Computed values

diplatinum silicide (Fm$\bar{3}$m) was studied in HSE06 hybrid DFT, where its formation energy equals -0.85 eV per atom. Experimentally, Pt2Si (I4/mmm) has a formation enthalpy of -190 kJ/mol (298.15 K, calorimetry).
Within HSE06 hybrid DFT, strontium gallium arsenide (Sr$_{3}$Ga$_{2}$As$_{4}$) (C2/c) ((100)-plane biaxial strain: -1.6%) is found to have a longest distance from Ga to its first shell of neighbours of 2.533 Å and a strain normal to the (100) plane of 1.004 %.
Within DFT (PBEsol), Ba2SrCu3As3 (R32) (+1% uniaxial strain along [11-20]) is found to have a theoretical band gap of 0.00 eV.
Within LAK, PbFCl-type bismuth oxide bromide is found to have a mean electron effective mass of 0.37 electron masses.